First-principles data

We ran PET-OMat-S+D3(BJ) (machine-learned potential) on K2ThBr6 [P-31m] (-1% uniaxial strain along [11-20]) (remark: without LO-TO splitting) and found that its highest-frequency Γ mode without LO–TO splitting is 176 1/cm.
When BaAu2SiTe4 [I222] is calculated with r2SCAN meta-GGA, the E_form is -0.62 eV per atom.
We ran DFT (PBEsol) on VW2Si6 [Fmmm] and found that its E_form is -0.48 eV per atom.
We ran r2SCAN+rVV10 on CrHgF6 [R-3] and found that its volume per atom is 12.9 Å^3/atom. Experiment gives it a volume of 13.54 Å³/atom (diffraction).